zinc beryllium sulfide (Zn3BeS4) (I-42m, No. 121), temperature: 300 | r2SCAN | lattice thermal conductivity along the c axis at room temperature (BTE, r2SCAN): 19.63 W m⁻¹ K⁻¹ | r2SCAN isotope effect P = (κ_pure − κ_nat)/κ_nat on the lattice thermal conductivity at room temperature: 6.33 %
cesium neodymium zinc telluride (CsNdZnTe3) (Cmcm, No. 63), temperature: 300 | r2SCAN+rVV10 | lattice thermal conductivity along the c axis at room temperature (BTE, r2SCAN): 0.87 W m⁻¹ K⁻¹
beryllium aluminum sulfide (BeAl2S4) (I-4, No. 82), temperature: 300 | r2SCAN | lattice thermal conductivity along the c axis at room temperature (BTE, r2SCAN): 27.27 W m⁻¹ K⁻¹
AgMgGaTe3 (C2221), temperature: 300 | r2SCAN+rVV10 | lattice thermal conductivity along the c axis at room temperature (BTE, r2SCAN): 1.94 W m⁻¹ K⁻¹
CdInSbTe (Pmn21, No. 31), temperature: 300 | r2SCAN | lattice thermal conductivity along the c axis at room temperature (BTE, r2SCAN): 5.13 W m⁻¹ K⁻¹
Mg3ZnTe4 (P-43m), temperature: 300, grain: 1000 | r2SCAN+rVV10 | lattice thermal conductivity along the c axis at room temperature (BTE, r2SCAN): 11.03 W m⁻¹ K⁻¹
chalcopyrite CuGaTe2 (I-42d, No. 122), temperature: 300, grain: 2 | r2SCAN+rVV10 | lattice thermal conductivity along the c axis at room temperature (BTE, r2SCAN): 13.20 W m⁻¹ K⁻¹; vs measured: thermal conductivity 7.4 W/(m K) (300 K)
ZnBeTe2 (I-42d), temperature: 300 | r2SCAN+rVV10 | lattice thermal conductivity along the c axis at room temperature (BTE, r2SCAN): 15.87 W m⁻¹ K⁻¹ | relative increase in κ_ph at room temperature with all elements monoisotopic (r²SCAN including dispersion forces): 5.9 %
ordered ZnTe0.5Se0.5 (P-4m2, No. 115), temperature: 300, grain: 1 | r2SCAN+rVV10 | lattice thermal conductivity along the c axis at room temperature (BTE, r2SCAN): 12.40 W m⁻¹ K⁻¹
MgAl2GeN4 (Pmn21), temperature: 300 | r2SCAN | lattice thermal conductivity along the c axis at room temperature (BTE, r2SCAN): 92.51 W m⁻¹ K⁻¹
SbAs3Se6 (P-1), temperature: 300 | r2SCAN+rVV10 | lattice thermal conductivity along the c axis at room temperature (BTE, r2SCAN): 2.64 W m⁻¹ K⁻¹
ordered CdSe0.5S0.5 (I-42d, No. 122), temperature: 300 | r2SCAN+rVV10 | lattice thermal conductivity along the c axis at room temperature (BTE, r2SCAN): 5.95 W m⁻¹ K⁻¹
DyICl2 (Cmcm, No. 63), temperature: 300 | r2SCAN+rVV10 | lattice thermal conductivity along the c axis at room temperature (BTE, r2SCAN): 1.82 W m⁻¹ K⁻¹ | relative increase in κ_ph at room temperature with all elements monoisotopic (r²SCAN including dispersion forces): 0.4 %
In3SbTe3 (Cm, No. 8), temperature: 300, grain: 20 | r2SCAN+rVV10 | lattice thermal conductivity along the c axis at room temperature (BTE, r2SCAN): 1.28 W m⁻¹ K⁻¹
Ge2Te3 (C2), temperature: 300 | r2SCAN+rVV10 | lattice thermal conductivity along the c axis at room temperature (BTE, r2SCAN): 0.34 W m⁻¹ K⁻¹
TiSn8GeO20 (Cmm2), temperature: 300 | r2SCAN | lattice thermal conductivity along the c axis at room temperature (BTE, r2SCAN): 20.74 W m⁻¹ K⁻¹
Mg3TeSe2 (Cmc21, No. 36), temperature: 300, grain: 20 | r2SCAN | lattice thermal conductivity along the c axis at room temperature (BTE, r2SCAN): 11.22 W m⁻¹ K⁻¹
Ag2MgSiSe4 (Pc, No. 7), temperature: 300 | r2SCAN | lattice thermal conductivity along the c axis at room temperature (BTE, r2SCAN): 0.46 W m⁻¹ K⁻¹
PbTi2O6 (Pbcn), temperature: 300, grain: 20 | r2SCAN | lattice thermal conductivity along the c axis at room temperature (BTE, r2SCAN): 4.53 W m⁻¹ K⁻¹
Pr2MgGeO6 (P21/c, No. 14), temperature: 300, grain: 20 | r2SCAN | lattice thermal conductivity along the c axis at room temperature (BTE, r2SCAN): 5.39 W m⁻¹ K⁻¹
ordered Mg0.75Zn0.25Se (Pmn21, No. 31), temperature: 300 | r2SCAN+rVV10 | lattice thermal conductivity along the c axis at room temperature (BTE, r2SCAN): 12.29 W m⁻¹ K⁻¹
ScHfSbO6 (P312, No. 149), temperature: 300, grain: 20 | r2SCAN | lattice thermal conductivity along the c axis at room temperature (BTE, r2SCAN): 6.55 W m⁻¹ K⁻¹
silver cadmium gallium telluride (AgCdGaTe3) (C2221, No. 20), temperature: 300 | r2SCAN | lattice thermal conductivity along the c axis at room temperature (BTE, r2SCAN): 2.01 W m⁻¹ K⁻¹
Ag2CdSnTe4 (I-4), temperature: 300 | r2SCAN | lattice thermal conductivity along the c axis at room temperature (BTE, r2SCAN): 1.44 W m⁻¹ K⁻¹
lutetium molybdenum oxide (LuMoO4) (P-1, No. 2), temperature: 300 | r2SCAN | lattice thermal conductivity along the c axis at room temperature (BTE, r2SCAN): 6.12 W m⁻¹ K⁻¹
CaGaO(BO3) (Ccc2), temperature: 300, grain: 20 | r2SCAN | lattice thermal conductivity along the c axis at room temperature (BTE, r2SCAN): 4.08 W m⁻¹ K⁻¹
actinium nitride (AcN) (P63mc, No. 186), temperature: 300, grain: 2 | r2SCAN+rVV10 | lattice thermal conductivity along the c axis at room temperature (BTE, r2SCAN): 26.71 W m⁻¹ K⁻¹
silver zinc indium telluride (AgZn2InTe4) (I-4, No. 82), temperature: 300 | r2SCAN | lattice thermal conductivity along the c axis at room temperature (BTE, r2SCAN): 3.74 W m⁻¹ K⁻¹
calcium tin telluride (CaSn4Te5) (R-3m, No. 166), temperature: 300 | r2SCAN+rVV10 | lattice thermal conductivity along the c axis at room temperature (BTE, r2SCAN): 0.98 W m⁻¹ K⁻¹